DFT results

[r²SCAN] monoclinic MnHg₂Rb₂S₄ (space group C2/c): ΔHf = -0.9 eV/atom
[r²SCAN] tetragonal MgRbP (space group P4/nmm): theoretical density = 2.91 g cm⁻³, cohesion energy = 2.73 eV/atom
[PBE] Mn3SbN (space group Pm-3m): theoretical density = 7.76 g cm⁻³, E_hull (compound itself excluded from the hull) = 60 meV/atom, cohesion energy = 4.05 eV/atom, DOS at the Fermi level = 0.50 per eV per atom
[PBE] cubic InRh₂La (space group Fm3̄m): magnetic moment = 0.0 μB/atom
[r²SCAN] cubic YLiCs₂H₆ (space group Fm3̄m): average volume per atom = 18 Å³/atom
[HSE06] Li2CuGaP2 (space group I-42d): computed Eg^dir = 1.51 eV
[r²SCAN] orthorhombic CoMnGe (space group Pnma): bulk modulus B0 = 152 GPa
[PBE] hexagonal FeVB (space group P6̄2m), spin polarisation off: shear modulus μ = 175 GPa, Young's modulus E = 435 GPa
[r²SCAN+rVV10] alpha-CsCl (space group Pm3̄m): shear modulus μ = 13 GPa, Young's modulus E = 32 GPa; vs lab value: shear modulus = 10 GPa (cubic, polycrystal, 293 K), Young's modulus = 25 GPa (cubic, 293 K, polycrystal average from single-crystal data)
[a fit to the RPA's screening (on r²SCAN's bands)] hexagonal BeNaN (space group P6₃/mmc): screening parameter = 1.31 Å⁻¹
[r²SCAN+U] trigonal CrCaAgF₆ (space group P3̄1c): ΔHf = -3.0 eV/atom
[r²SCAN+rVV10] tetragonal MnBaS₂ (space group P4/nmm): magnetic moment = 0.0 μB/atom
[r²SCAN] cubic Na₂SiH₆ (space group Fm3̄m): ΔHf = -0.1 eV/atom
[r²SCAN] tetragonal Mo₂N (space group I4₁/amd): ΔHf = -0.3 eV/atom; vs lab value: formation enthalpy = -81.9 kJ/mol (at 298 K, by combustion calorimetry)
[r²SCAN] hexagonal Al₃Ti₅Zr (space group P6̄m2): theoretical density = 4.43 g cm⁻³, E_hull (compound itself excluded from the hull) = 26 meV/atom, cohesion energy = 4.77 eV/atom, DOS at the Fermi level = 0.97 per eV per atom
[r²SCAN with spin-orbit coupling] rhombohedral GaCo₂Nb₂Sb (space group R3m): r²SCAN spin-splitting energy ΔE at the VBM = 0.000 meV, Rashba parameter at the VBM (r2SCAN) = 0.04 eV Å, r²SCAN spin-splitting energy ΔE at the CBM = 1 meV, r2SCAN Rashba coefficient αR at the CBM = 0.08 eV Å, fraction of the CBM spin texture along a single axis (r2SCAN) = 95 %
[r²SCAN+U] orthorhombic VCrMn₂O₈ (space group Immm): largest atomic magnetic moment = 2.54 Bohr magnetons, saturation magnetisation μ_0M_s = 0.00 T, energy of the lowest non-ferromagnetic order relative to the ferromagnetic state = -20 meV per magnetic atom
[r²SCAN] P2-CoNaO₂ (space group P6₃/mmc): magnetic moment = 0.0 μB/atom
[PBE] orthorhombic AlNi₅Si₂ (space group Pbam): theoretical density = 6.96 g cm⁻³, E_hull (compound itself excluded from the hull) = 79 meV/atom, cohesion energy = 5.04 eV/atom, DOS at the Fermi level = 0.53 per eV per atom
[PBE] monoclinic MoCl₅ (space group C2/m): largest atomic magnetic moment = 0.63 Bohr magnetons, saturation magnetisation μ_0M_s = 0.06 T, Fermi-level spin polarization magnitude = 100 %, energy of the lowest non-ferromagnetic order relative to the ferromagnetic state = 0.0 meV per magnetic atom
[PBE] triclinic Nb₂Ba₆O₁₁ (space group P1): theoretical density = 5.61 g cm⁻³, E_hull (compound itself excluded from the hull) = 39 meV/atom, cohesion energy = 5.91 eV/atom; vs lab value: Nb2Ba6O11 (phase not stated): density = 5.98 g/cm³
[r²SCAN] Ra2BaUO6 (space group P1): theoretical density = 7.26 g cm⁻³, cohesion energy = 5.93 eV/atom
[r²SCAN+D4] triclinic NHS₂F₆ (space group P1): theoretical density = 2.29 g cm⁻³
[r²SCAN] tetragonal SnCo₄Ti₂Zr (space group I4/mmm): largest atomic magnetic moment = 1.36 Bohr magnetons, saturation magnetisation μ_0M_s = 0.40 T, Fermi-level spin polarization magnitude = 100 %, energy of the lowest non-ferromagnetic order relative to the ferromagnetic state = 13 meV per magnetic atom